{"formula": "PbAg7P3S12", "sg": "P2_1/c", "xc": "PBE0", "remark": "it relaxed far from the starting structure", "calculated lowest direct bandgap [eV]": 3.54}
{"formula": "beta-GeS2", "sg": "P2_1/c", "case": "r2SCAN+rVV10 optimized structure", "xc": "G0W0 from r²SCAN, plus r²SCAN's shift by spin-orbit coupling", "calculated lowest direct bandgap [eV]": 4.10}
{"formula": "tetragonal CsAuI3 perovskite", "sg": "I4/mmm", "xc": "r²SCAN+D4", "calculated lowest direct bandgap [eV]": 0.68, "experiment": "band gap = 1.31 eV (mixed-valence double perovskite, direct)"}
{"formula": "rock-salt NaF", "sg": "Fm-3m", "case": "at the r²SCAN equilibrium geometry", "xc": "HISS", "calculated lowest direct bandgap [eV]": 9.91, "experiment": "band gap = 11.5 eV"}
{"formula": "PbTl4Te3", "sg": "I4/mcm", "xc": "BLYP", "calculated lowest direct bandgap [eV]": 0.41, "experiment": "band gap = 0.19 eV (tetragonal, single crystal, ellipsometry / UV-vis diffuse reflectance)"}
{"formula": "half-Heusler NiDySb", "xc": "r²SCAN", "remark": "4f levels left out", "calculated lowest direct bandgap [eV]": 1.33}
{"formula": "EuIG (Fe5Eu3O12)", "xc": "HSE06", "calculated lowest direct bandgap [eV]": 2.95}
{"formula": "pyrochlore Ti2Y2O7", "xc": "HSE06", "calculated lowest direct bandgap [eV]": 4.55}
{"formula": "rhombohedral TaAgO3", "sg": "R3c", "case": "at the r²SCAN equilibrium geometry", "xc": "CAM-B3LYP", "calculated lowest direct bandgap [eV]": 6.61}
{"formula": "Nb3KO8", "sg": "Cmcm", "xc": "revPBE", "calculated lowest direct bandgap [eV]": 2.82}
{"formula": "tetragonal BiOCl", "sg": "P4/nmm", "xc": "r²SCAN+rVV10", "calculated lowest direct bandgap [eV]": 3.42, "experiment": "smallest direct gap = 3.5 eV (298 K, optical absorption)"}
{"formula": "zinc-blende GaAs", "xc": "LDA", "calculated lowest direct bandgap [eV]": 0.49, "experiment": "band gap = 1.43 eV (sphalerite, at Γ)"}
{"formula": "RbSb", "sg": "P2_12_12_1", "xc": "PBE", "calculated lowest direct bandgap [eV]": 0.55, "experiment": "band gap = 0.88 eV"}
{"formula": "K2Cd(CN)4", "sg": "Fd-3m", "xc": "HSE06+D3", "calculated lowest direct bandgap [eV]": 7.77}
{"formula": "half-Heusler NiHoSb", "case": "at the r²SCAN equilibrium geometry", "xc": "B3LYP", "remark": "4f levels left out", "calculated lowest direct bandgap [eV]": 1.92}
{"formula": "c-Zr3N4", "case": "at the r²SCAN equilibrium geometry", "xc": "r²SCANh", "calculated lowest direct bandgap [eV]": 1.59, "experiment": "band gap = 1.6 eV (cubic Th3P4 type, direct; spectroscopy combined with theory, soft X-ray spectroscopy)"}